PBE gives cubic Si1 Ti1 [Fm-3m, no. 225] (remark: without LO-TO splitting) a highest Γ-point phonon frequency of 394 cm-1. Stillinger-Weber (force field) predicts that CdHgZnSe3 [Imm2] (remark: without LO-TO splitting) has a highest Γ-point phonon frequency of 307 cm-1. PBE gives orthorhombic Ca2 O6 Ti1 Zr1 [Pmm2, no. 25] (at the lattice parameters of Pb2ZrTiO6) (remark: without LO-TO splitting) a highest Γ-point phonon frequency of 716 cm-1. PBEsol gives rhombohedral ordered Sn0.5Si2.5N4 [R-3m, no. 166] (remark: without LO-TO splitting) a highest Γ-point phonon frequency of 904 cm-1. PBEsol gives tetragonal Li2 Nb1 O6 Sb1 [P4/m, no. 83] (remark: without LO-TO splitting) a highest Γ-point phonon frequency of 836 cm-1. LDA predicts that wurtzite SiGe [P63mc] (+1.2% uniaxial strain along [11-20]) (remark: without LO-TO splitting) has a highest Γ-point phonon frequency of 412 cm-1. Experimentally, Si0.5Ge0.5 (diamond-type random alloy, Fd-3m) has a highest zone-centre phonon of 490 cm⁻¹ (film, 300 K, Raman scattering). PET-OMAD-S (machine-learned potential) gives trigonal ordered Cd0.5Zn0.5O [P3m1, no. 156] (+2.4% biaxial strain parallel to (0001)) (remark: without LO-TO splitting) a highest Γ-point phonon frequency of 503 cm-1. MACE-MPA-0+D3(BJ) (machine-learned potential) predicts that Na2TaNbO6 [Pm] (remark: doubtful; without LO-TO splitting) has a highest Γ-point phonon frequency of 902 cm-1. PET-OMat-S (machine-learned potential) predicts that tetragonal Co1 Ru1 [P4/nmm, no. 129] (remark: without LO-TO splitting) has a highest Γ-point phonon frequency of 238 cm-1. PET-OMAD-S (machine-learned potential) gives rhombohedral Al1 In2 N5 Sc2 [R3m, no. 160] (remark: without LO-TO splitting) a highest Γ-point phonon frequency of 655 cm-1. PBEsol gives L12 Pt3Ga [Pm-3m] (remark: without LO-TO splitting) a highest Γ-point phonon frequency of 198 cm-1. LDA predicts that Zn2SSe [P-4m2] (remark: without LO-TO splitting) has a highest Γ-point phonon frequency of 298 cm-1.